Calculations on orthorhombic ordered In₀.₂₅Al₀.₇₅P₀.₂₅As₀.₇₅ (space group Pmm2) (external pressure of 8 GPa) with r²SCAN yield a volume of 21.5 Å³ per atom.
Calculations on cubic V-Ru-Ir-Ga compound VRuIrGa (space group F4̄3m) (external pressure of 1.5 GPa) with MACE-MPA-0 (machine-learned potential) yield a volume of 13.6 Å³ per atom.
With DFT-LDA, we obtain for cubic Cu-Sn compound CuSn₂ (space group Fm3̄m) a volume of 21.1 Å³ per atom.
With r2SCAN-L, we obtain for cubic Ru-Sn compound RuSn (space group Pm3̄m) a volume of 16.8 Å³ per atom.
Calculations on LaMn2SbAs (space group Cmcm) with PET-OMat-S (machine-learned potential) (remark: doubtful: it relaxed to a cell whose proportions differ from the given one's by over 8%) yield a volume of 20.1 Å³ per atom.
Calculations on tetragonal Nb-Mo compound Nb₅Mo₃ (space group P4/mmm) with vdW-DF3-opt1 yield a volume of 16.7 Å³ per atom.
Calculations on tetragonal AgAl₂AsSe₂ (space group I4̄m2) with r2SCAN+SOC yield a volume of 24.1 Å³ per atom.
Calculations on monoclinic barium yttrium oxide (BaY₂O₃) (space group C2/m) with SevenNet-0 (machine-learned potential) yield a volume of 16.6 Å³ per atom.
With r2SCAN+rVV10, we obtain for monoclinic ordered InAs₀.₇₅P₀.₂₅ (space group Cm) a volume of 27.4 Å³ per atom.
Calculations on orthorhombic cesium palladium cobalt sulfide (Cs₂Pd₂CoS₄) (space group Fmmm) with MACE-MPA-0 (machine-learned potential) yield a volume of 27.6 Å³ per atom.
With EAM (force field), we obtain for cubic Ti-Fe-Au compound TiFe₄Au (space group F4̄3m) a volume of 13.3 Å³ per atom.
With r²SCAN, we obtain for rhombohedral rubidium indium bismuth iodide (Rb₂InBiI₆) (space group R3̄) ((112̄0)-plane biaxial strain: -2.4%) a volume of 47.4 Å³ per atom.
Calculations on Be3Zn2S5 (space group R3m) with GGA-PBEsol yield a volume of 16.2 Å³ per atom.
With HISS, we obtain for orthorhombic Ni-Cu-Al compound Ni₂CuAl (space group Fmmm) a volume of 11.2 Å³ per atom.
With DFT-LDA, we obtain for cubic manganese rhodium telluride (MnRhTe) (space group F4̄3m) a volume of 18.1 Å³ per atom.
Calculations on FeMn4 (space group I4/m) (at 8 GPa) with PET-OMat-S (machine-learned potential) yield a volume of 10.6 Å³ per atom.
Calculations on Ti2GaN (space group R-3m) with GGA-PBEsol yield a volume of 12.7 Å³ per atom.
With GFN1-xTB (tight binding), we obtain for cubic W (space group Pm3̄n) ((110)-plane biaxial strain: -1.2%) a volume of 17.5 Å³ per atom. In the lab, unstrained W (Pm-3n) shows a volume of 16.42 Å³/atom (diffraction).
With PET-OMat-S (machine-learned potential), we obtain for SrIr2In2 (space group I4/mmm) a volume of 23.0 Å³ per atom.
Calculations on trigonal ordered Sn₀.₁₂₅Si₀.₈₇₅ (space group P3m1) (uniaxial [11̄00] strain of -1.6%) with GFN1-xTB (tight binding) yield a volume of 22.9 Å³ per atom.
Calculations on SrCa2N2 (space group P-3m1) with r2SCAN+rVV10 yield a volume of 18.4 Å³ per atom.
Calculations on tetragonal lanthanum nickel phosphide (LaNi₂P₂) (space group I4/mmm) (external pressure of 7.5 GPa) with DFT-LDA yield a volume of 14.0 Å³ per atom. In experiments on LaNi2P2 (I4/mmm) at ambient pressure, the volume is 15.47 Å³/atom (diffraction).
Calculations on tetragonal Au-Mg compound AuMg₄ (space group I4/mmm) with PET-MAD-S 1.6 (machine-learned potential) (remark: doubtful: it relaxed to a cell whose proportions differ from the given one's by over 8%) yield a volume of 20.1 Å³ per atom.
Calculations on MnAl2 (space group P4/mmm) with r²SCAN yield a volume of 16.3 Å³ per atom.